Simulation summary

With AM05, we obtain for monoclinic YScC (yttrium scandium carbide) (space group P2/m) a volume of 20 Å³/atom.
Calculations on tetragonal MgSO4 (space group I-4) (-1% axial strain in the [001] direction) with PBEsol yield a volume of 17 Å³/atom. Measurements on unstrained MgSO4 (Pnma) find a volume of 11.35 Å³/atom (293 K, diffraction).